Calculated properties

- ordered BeZnS0.5Te1.5 in P-4m2: rSCAN calculated largest energy gap near the Fermi level 1.780 eV, calculated energy gap between occupied and unoccupied states 1.780 eV
- CaWO4 in C2/c: r2SCANh calculated largest energy gap near the Fermi level 5.337 eV, calculated energy gap between occupied and unoccupied states 5.337 eV
- NaLiSiH6 in P312, neutral Na-on-Si antisite, 72-atom cell: PBEsol+D3(BJ) calculated largest energy gap near the Fermi level 1.585 eV, calculated energy gap between occupied and unoccupied states 0.000 eV
- Sr2SnO4 in P42/ncm, Ge substituting for Sn, 1 in 4: HSE06 (remark: doubtful: this method may have relaxed the cell to another structure than the given one) calculated largest energy gap near the Fermi level 4.573 eV, calculated energy gap between occupied and unoccupied states 4.573 eV [lab value: undoped Sr2SnO4 (Cmce): optical gap = 4.6 eV (roughly, at an unstated temperature, by optical absorption)]